Computed values

Task: estimate the hybrid DFT (HSE06) result for the (010) surface of SiS2 in Pna21 (11.6 Å film).
Answer: computed energy gap 3.77 eV

Q: What does DFT (r2SCAN) give for the neutral point defect V_La in monoclinic LaAu6 in C2/c, no. 15 (28 atoms per supercell)?
A: The electronic density of states near the Fermi level (within about 0.4 eV) is 0.337 states/eV per atom.

Q: What does DFT (r2SCAN) give for a (11-20) slab of hexagonal CaLaNi4Ge2 in P-6m2, no. 187 (film thickness 8.1 Å) (remark: doubtful)?
A: The electronic density of states near the Fermi level (within about 0.2 eV) is 0.739 states/eV per atom.

Q: What does HSE06+D3 give for an isolated sheet of monoclinic ordered Hf0.5Zr0.25Ti0.25Se2 in C2/m, no. 12 (1L)?
A: The computed energy gap is 0.85 eV.

Q: What does hybrid DFT (HSE06) give for Au substituting for Cd in AgCuCdGeSe4 in I-4 (1 in 4) (remark: doubtful: it includes the strain energy of another functional's geometry)?
A: The energy of substitution is 2.07 eV.

Q: What does DFT-PBEsol give for Ba6ScPbO2 in Fm-3m?
A: The ΘD (elastic) is 190.9 K.

Task: estimate the v2-sregTM result for the neutral point defect C_i in tetragonal Ti2MoRu in P4/mmm, no. 123 (32 atoms per supercell).
Answer: electronic density of states near the Fermi level (within about 0.4 eV) 0.764 states/eV per atom

Q: What does hybrid DFT (HSE06) give for a (11-20) slab of trigonal Cs2FeF6 in P-3m1, no. 164 (film thickness 9.1 Å)?
A: The ionization potential (IP) is 7.91 eV.

Task: estimate the hybrid DFT (HSE06) result for SrPo in Fm-3m.
Answer: volume per atom 40.1 Å^3/atom
When it is measured, the volume is 39.23 Å³/atom (diffraction).

Q: What does HSE12 give for a (001) slab of roterbärite (CuPdBiSe3) (film thickness 13.3 Å)?
A: The electron affinity χ is 4.13 eV.

Q: What does r2SCAN+SOC give for the point defect Cd_Au in cubic LaAuCu4 in F-43m, no. 216 (1 out of 4)?
A: The electronic density of states near the Fermi level (within about 0.4 eV) is 0.424 states/eV per atom.

Task: estimate the DFT (r2SCAN) result for the point defect Cu_Ag (next to 12 Ag) in cubic NiAg7 in Fm-3m, no. 225 (1 out of 28) (remark: doubtful).
Answer: electronic density of states near the Fermi level (within about 0.4 eV) 0.347 states/eV per atom

Q: What does hybrid DFT (HSE06) give for a (010) film of FrNa2Bi (about 8 Å thick (on the ordered crystal's own axes), with K for the outermost Na)?
A: The computed energy gap is 0.32 eV.

Task: estimate the sX-LDA result for a (010) slab of orthorhombic YbBr2 (ytterbium dibromide) in Pnnm, no. 58 (film thickness 10.1 Å) (remark: 4f levels left out).
Answer: computed minimum vertical band gap 5.119 eV

Q: What does hybrid DFT (HSE06) give for orthorhombic Ga5AlP6 in Pmm2, no. 25?
A: The computed largest gap near EF is 2.279 eV and the computed energy gap between occupied and unoccupied states is 2.279 eV.

Q: What does DFT (r2SCAN) give for the (11-20) surface of Ba2Pt in R-3m (6.8 Å film)?
A: The ⟨dNN⟩ is 3.004 Å, the height difference between the highest and lowest nuclei in the film is 4.380 Å and the min. internuclear distance is 2.973 Å.

Q: What does DFT-PBEsol give for B incorporated on the Zn sublattice (site 2 of 2) in BeS5Zn4 in I-4m2 (1-in-20 replacement)?
A: The energy of substitution is 3.35 eV.

Task: estimate the r2SCAN+SOC result for the neutral point defect V_Ag in tetragonal IrAgCu6 in P4/mmm, no. 123 (32-atom cell, μi = μi(pure element)) (remark: doubtful: it includes the strain energy of another functional's geometry).
Answer: formation energy 1.39 eV

Task: estimate the DFT (LDA) result for a (001) slab of orthorhombic VIr2Al8 in Immm, no. 71 (film thickness 16.6 Å).
Answer: computed energy gap 0.00 eV

Q: What does hybrid DFT (HSE06) give for monoclinic Ag4TiSiTe6 in Cm, no. 8?
A: The crystal density is 5.660 g/cm^3, the ⟨dNN⟩ is 2.612 Å, the a is 7.680 Å, the lattice constant b is 13.15 Å, the c-axis length is 7.394 Å and the β (conventional cell) is 90.71 degrees.

Task: estimate the DFT (r2SCAN) result for the point defect Rh_Co in L12 TiCo3 in Pm-3m, no. 221 (1 out of 24) (remark: doubtful).
Answer: electronic density of states near the Fermi level (within about 0.4 eV) 0.728 states/eV per atom, spin polarization near the Fermi level -86.08 %, net magnetic moment of the simulation cell (spin only) 23.1 μB and largest on-site spin moment 1.469 μB

Task: estimate the N12-SX result for the point defect Mn_Ge (6-fold site) in tetragonal Ge3N4 (trigermanium tetranitride) in I4_1/amd, no. 141 (1 out of 12).
Answer: computed largest gap near EF 2.441 eV, computed energy gap between occupied and unoccupied states 2.441 eV, net magnetic moment of the simulation cell (spin only) 3 μB and largest on-site spin moment 2.760 μB

Q: What does PET-MAD-S 1.6 (machine-learned potential) give for triclinic AgAu7Sn8Sb8 in P1, no. 1 (remark: doubtful: the cell and its end members may not have kept one structure)?
A: The mixing energy relative to AuSnSb and AgSnSb in the Pbca structure is 5.997 meV atom⁻¹.

Q: What does HISS give for monoclinic AcHO2 in P2_1, no. 4?
A: The CBM effective mass is 0.40 m0.

Q: What does DFT-PBEsol give for the neutral point defect Sn_Pd in hexagonal Sc3Pd2NiSn3 in P-62m, no. 189 (27 atoms per supercell)?
A: The electronic density of states near the Fermi level (within about 0.4 eV) is 0.480 states/eV per atom.

Q: What does r2SCAN+D3(BJ)-ATM give for Sn substituting for As in SrIr2As2 in I4/mmm (1 in 10)?
A: The energy of substitution is 0.57 eV.

Q: What does DFT (r2SCAN) give for the neutral point defect P_S in orthorhombic NaPdPS4 in Fmmm, no. 69 (28-atom cell, μi = μi(pure element))?
A: The formation energy is 1.63 eV.

Q: What does PBEsol0 give for orthorhombic ReCl2Br2 in Immm, no. 71?
A: The computed largest gap near EF is 2.807 eV, the computed energy gap between occupied and unoccupied states is 2.807 eV and the largest on-site spin moment is 1.351 μB.

Task: estimate the DFT-PBEsol result for a (100) slab of orthorhombic Rb2PdSSe in Imm2, no. 44 (film thickness 3.7 Å).
Answer: computed energy gap 0.31 eV

Task: estimate the DFT-PBEsol result for the point defect Ag_Pt (site 4 of 4) in tetragonal Pt9CuSn2 in P4/mmm, no. 123 (1 out of 18).
Answer: electronic density of states near the Fermi level (within about 0.4 eV) 0.694 states/eV per atom

Q: What does AM05 give for monoclinic Mg3Y2Lu2Co2 in P2/m, no. 10 (remark: doubtful: it includes the strain energy of another functional's geometry)?
A: The mixing energy relative to Mg3Y4Co2 and Mg3Lu4Co2 in the P2/m structure is 8.202 meV atom⁻¹.

Task: estimate the hybrid DFT (HSE06) result for the (11-20) surface of Sc3GeS2 in P-3m1 (5.6 Å film) (remark: doubtful: it includes the strain energy of another functional's geometry).
Answer: surface formation energy 1.30 J/m²